DFT results

Q: What does r²SCAN give for Pd substituting for Co (Pd_Co) (next to 1 Fe, 4 Sb and 3 Sc) in ScFeCo2Sb2 in Pmn21 (1 in 8)?
A: The ΔE_sub is -0.95 eV.

Task: estimate the LDA result for Cu7Al in R-3m.
Answer: average DOS within approximately ±0.2 eV of the Fermi level 0.300 states/eV per atom

Task: estimate the r²SCAN result for the (110) facet of NbRu2Al in P4/mmm (4.4 Å film).
Answer: average DOS within approximately ±0.2 eV of the Fermi level 0.963 states/eV per atom

Q: What does r2SCAN+rVV10 give for Cr2Hf2WC5 in R-3m?
A: The average DOS within approximately ±0.4 eV of the Fermi level is 0.304 states/eV per atom, the spin polarization near EF is 36.99 % and the maximum site-projected spin moment is 2.260 Bohr magnetons.

Q: What does r²SCAN give for TiV3Mo4Pd4 in I4mm?
A: The enthalpy of formation is -0.23 eV per atom.

Q: What does HSE06 give for a (010)-oriented film of VRh5 (about 11 Å thick, with Ru for the outermost Rh)?
A: The electron work function is 4.60 eV.

Q: What does r²SCAN give for Sn substituting for In in Ca2Zn2In in P4/mbm (1 in 6) (remark: doubtful)?
A: The ΔE_sub is -0.22 eV.

Q: What does optB88-vdW give for Ta substituting for Nb (Ta_Nb) in NbSi in P213 (1 in 16) (remark: doubtful: it includes the strain energy of another functional's geometry)?
A: The ΔE_sub is 0.04 eV.

Q: What does HSE06 give for Sn substituting for Te (Sn_Te) in wurtzite CdTe in P63mc (1 in 18)?
A: The calculated widest band gap in the vicinity of the Fermi level is 0.499 eV, the calculated HOMO-LUMO energy gap ΔEHL is 0.499 eV, the total spin moment ms of the cell is 2 Bohr magnetons and the maximum site-projected spin moment is 0.451 Bohr magnetons.
When CdTe (wurtzite, P63mc) is measured, the band gap is 1.53 eV (nanostructure, micro-photoluminescence).

Q: What does r2SCAN+rVV10 give for a neutral interstitial H atom (H_i) in LuSBr in Pmmn (24-atom cell, from the pure elements)?
A: The E_f is 2.18 eV.

Q: What does HSE06 give for In substituting for Sn in RuSn2 in I4/mcm (1 in 16)?
A: The average DOS within approximately ±0.4 eV of the Fermi level is 0.477 states/eV per atom.

Q: What does vdW-DF2 give for Mo3Se4Te2 in Cm?
A: The enthalpy of formation is -0.40 eV per atom.

Task: estimate the r²SCAN result for the neutral In vacancy (V_In) (site 1 of 2) in ordered In0.6Ga0.4N in Imm2 (30-atom cell).
Answer: total spin moment ms of the cell 3 Bohr magnetons and maximum site-projected spin moment 0.715 Bohr magnetons

Q: What does GGA-PBEsol give for CaPbTeS in P4/mmm?
A: The G_VRH is 26.95 GPa, the Young's modulus E in the Hill approximation is 68.26 GPa, the elastic constant C11 is 85.52 GPa, the elastic constant C12 is 45.69 GPa, the elastic constant C13 is 13.41 GPa and the elastic constant C33 is 122.2 GPa.

Task: estimate the GGA-PBEsol result for K4Ag2Au2Se3S in Imm2.
Answer: enthalpy of formation -0.65 eV per atom

Task: estimate the r²SCAN result for a neutral Au antisite on the Ca site (Au_Ca) in CaAuAl in P31m (27-atom cell).
Answer: average DOS within approximately ±0.4 eV of the Fermi level 0.472 states/eV per atom

Task: estimate the MACE-MPA-0 (machine-learned potential) result for a neutral interstitial N atom (N_i) in FeSb4 in C2221 (30-atom cell, Fe-rich).
Answer: E_f 2.01 eV

Task: estimate the GGA-PBEsol result for AgNi2Cu2 in Fmm2.
Answer: cell volume per atom 12.0 Å^3/atom

Task: estimate the r²SCAN result for Ba6Mg6In4GaGe in P-62m (remark: doubtful: it relaxed to a cell whose proportions differ from the given one's by over 8%).
Answer: enthalpy of formation -0.35 eV per atom

Q: What does PET-OMAD-S (machine-learned potential) give for the (11-20) facet of Y3Se2 in R-3m (7.8 Å film)?
A: The specific surface energy is 0.98 J/m².

Task: estimate the HSE06 result for F substituting for O (site 4 of 4) in K6CuSi2O8 in P-1 (1 in 16).
Answer: ΔE_sub -0.75 eV

Task: estimate the HSE06 result for Ti2HfCN2 in P-3m1.
Answer: enthalpy of formation -1.55 eV per atom

Q: What does LDA give for the (110) surface of HfIrCoAl in F-43m (6.5 Å film)?
A: The net magnetic moment μ is 0.00 μB/atom.

Task: estimate the r2SCAN+rVV10 result for a neutral interstitial H atom (H_i) in Ca2MnNi4As3 in P-4m2 (30-atom cell, from the pure elements) (remark: not the ground state; doubtful: it includes the strain energy of another functional's geometry).
Answer: E_f -0.36 eV

Task: estimate the PET-OMat-S (machine-learned potential) result for the (100) facet of Cd4HgS4Te in Imm2 (8.5 Å film).
Answer: specific surface energy 0.25 J/m²

Task: estimate the r2SCAN+SOC result for Ta2WB2 in P4/mbm.
Answer: calculated E_gap 0.00 eV

Task: estimate the HISS result for a neutral Zn antisite on the Cd site (Zn_Cd) in CdSnZnO3 in P21/m (24-atom cell).
Answer: calculated widest band gap in the vicinity of the Fermi level 2.097 eV and calculated HOMO-LUMO energy gap ΔEHL 2.097 eV

Task: estimate the r²SCAN result for Ag substituting for Ru (Ag_Ru) in NbRu2Cu in P4/mmm (1 in 16).
Answer: average DOS within approximately ±0.4 eV of the Fermi level 0.782 states/eV per atom

Task: estimate the r²SCAN result for RuRhCo3 in Cm.
Answer: average DOS within approximately ±0.4 eV of the Fermi level 0.974 states/eV per atom, spin polarization near EF -28.93 % and maximum site-projected spin moment 2.064 Bohr magnetons

Task: estimate the GGA-PBEsol result for the (100) facet of Au3Ge2 in P-1 (19.5 Å film).
Answer: specific surface energy 0.70 J/m²

Q: What does HSE06+D3(BJ) give for 1T-NbSe2?
A: The average DOS within approximately ±0.4 eV of the Fermi level is 0.413 states/eV per atom.

Task: estimate the HSE06 result for ordered CdS0.2Te0.8 in Cm.
Answer: calculated widest band gap in the vicinity of the Fermi level 1.398 eV and calculated HOMO-LUMO energy gap ΔEHL 1.398 eV